First-principles data

Q: What does r2SCAN+rVV10 give for Cs4HgP2S8 [P-1]?
A: The calculated direct gap Eg,dir with spin-orbit coupling included is 2.54 eV.

Q: What does r2SCAN+rVV10 give for RbPbNbS4 [P2_1/m, no. 11]?
A: The calculated direct gap Eg,dir with spin-orbit coupling included is 2.40 eV.

Q: What does r2SCAN+rVV10 give for Te2I2Br2 [P1]?
A: The calculated direct gap Eg,dir with spin-orbit coupling included is 1.26 eV.

Task: estimate the r2SCAN+rVV10 result for C12H10Cl2HgN2 [P-1, no. 2].
Answer: calculated direct gap Eg,dir with spin-orbit coupling included 2.26 eV

Task: estimate the DFT (r2SCAN) result for BiAuO2 [P21/m].
Answer: calculated direct gap Eg,dir with spin-orbit coupling included 1.67 eV

Q: What does DFT (r2SCAN) give for CuScSnSe3 [C2/m, no. 12]?
A: The calculated direct gap Eg,dir with spin-orbit coupling included is 0.93 eV.

Task: estimate the r2SCAN+rVV10 result for AuPI3 [P-1, no. 2].
Answer: calculated direct gap Eg,dir with spin-orbit coupling included 0.58 eV

Task: estimate the r2SCAN+rVV10 result for ordered K0.5Na0.5HgBr3 [R-3, no. 148].
Answer: calculated direct gap Eg,dir with spin-orbit coupling included 2.67 eV

Q: What does DFT (r2SCAN) give for Cs2Pb3F8 [C2/m]?
A: The calculated direct gap Eg,dir with spin-orbit coupling included is 3.51 eV.

Q: What does r2SCAN+rVV10 give for Rb2MgZr2Te6 [C2/m, no. 12]?
A: The calculated direct gap Eg,dir with spin-orbit coupling included is 0.69 eV.

Q: What does r2SCAN+rVV10 give for cubic CsSnCl3 [Pm-3m]?
A: The calculated direct gap Eg,dir with spin-orbit coupling included is 0.46 eV.
When CsSnCl3 (Pm-3m) is measured, the band gap is 2.83 eV (cubic perovskite, powder, 300 K, UV-visible diffuse reflectance).

Q: What does DFT (r2SCAN) give for K2HfGe2O7 [C2/c, no. 15]?
A: The calculated direct gap Eg,dir with spin-orbit coupling included is 4.78 eV.